| crystal | space group | case | method | remark | result | measured |
|---|---|---|---|---|---|---|
| InN | - | - | HSE06+D3 | - | compression modulus 153 GPa | bulk modulus 125.5 GPa (wurtzite, X-ray diffraction) |
| antifluorite Rb2O | - | - | DFT-HSE06 | - | calculated energy band gap 2.64 eV | - |
| CdI2-type FeI2 | - | geometry from r2SCAN+U with rVV10 dispersion | DFT-HSE06 | - | calculated energy band gap 2.46 eV | - |
| Rb2CuVS4 | Fddd, orthorhombic | - | DFT-PBE | - | V/N 28.0 Å3/atom | volume 26.55 Å³/atom (293 K, diffraction) |
| H-phase Ti2CS | - | - | SCAN | - | elastic stiffness constant C33 384 GPa; elastic stiffness constant C44 167 GPa; elastic stiffness constant C66 127 GPa | - |
| Ba2YGaTe5 | Cmc21 | on the r2SCAN+rVV10 structure | DD-r²SCANH | - | calculated direct band gap 1.32 eV | band gap 1.08 eV (powder, diffuse reflectance) |
| AuI | P42/ncm, tetragonal | - | DFT-HSE06 | - | lattice parameter along the a axis 4.832 Å; length of lattice vector c 14.123 Å | a = 4.35 Å (AuI type, tetragonal) |
| galena (PbS) | Fm-3m, cubic | - | DFT-PBEsol | - | V/N 25.6 Å3/atom | volume 25.98 Å³/atom (200 K, diffraction) |
| BaFe2Se3 | Pnma, orthorhombic | - | rev-vdW-DF2 | - | formation enthalpy -0.87 eV/atom | - |
| Au | - | - | vdW-DF2 | - | elastic stiffness constant C33 92.5 GPa; elastic stiffness constant C44 6.3 GPa; elastic stiffness constant C66 6.3 GPa | C44 42 GPa (fcc, 298 K) |
| rocksalt SrS | Fm-3m, cubic | - | HSEsol | of the electrons alone, at long wavelengths | refractive index 2.08; birefringence 0.000 | refractive index 2.11 (at 590 nm) |
| Ag2CrO4 | Pnma | - | revTPSS | - | calculated direct band gap 1.34 eV | - |
| BaCu2GeS4 | P3121, trigonal | - | DFT-PBE | - | V/N 22.1 Å3/atom | BaCu2GeS4 (P31): volume 21.65 Å³/atom (diffraction) |
| A15 V3Ga | Pm-3n, cubic | - | DFT-PBE | - | spin magnetic moment of V 0.17 Bohr magnetons | - |
| Mn5Si3O12 | Ia-3d, cubic | - | r²SCAN0 | - | spin magnetic moment of Mn 4.42 Bohr magnetons | - |
| Sc3CrO6 | R-3, rhombohedral | - | r²SCAN+D3 | in its own antiferromagnetic order | magnetic moment per atom 0.00 μ_B/atom | - |
| LuAg2 | I4/mmm | - | PBE0 | - | formation enthalpy -0.32 eV/atom | - |
| α-Zr | P63/mmc, hexagonal | - | HSEsol | - | compression modulus 103 GPa | bulk modulus 94.9 GPa (hcp) |
| FeOCl | Pmmn, orthorhombic | - | DFT-PBEsol | - | V/N 16.4 Å3/atom | volume 16.47 Å³/atom (diffraction) |
| CrB | Cmcm, orthorhombic | - | DFT-PBE | - | formation enthalpy -0.53 eV/atom | formation enthalpy -75.4 kJ/mol (orthorhombic) |
| CuSO4 | Pnma | - | optB88-vdW | in its own antiferromagnetic order | magnetic moment per atom 0.00 μ_B/atom | - |
| stibnite (Sb2S3) | - | - | PBE0 | of the electrons alone, at long wavelengths | refractive index 2.95; birefringence 0.930 | refractive index 4.49 (stibnite, at 589.3 nm, lower of two directional values), size of the birefringence 0.37 (stibnite, single crystal, at 431 nm, difference of two measured principal indices) |
| B2 RuGa | Pm-3m, cubic | - | revPBE | - | V/N 14.1 Å3/atom | volume 13.64 Å³/atom (diffraction) |
| rhombohedral Bi2Se3 | R-3m, rhombohedral | - | revTPSS | - | lattice parameter along the a axis 4.139 Å; length of lattice vector c 29.912 Å | a = 4.138, c = 28.64 Å |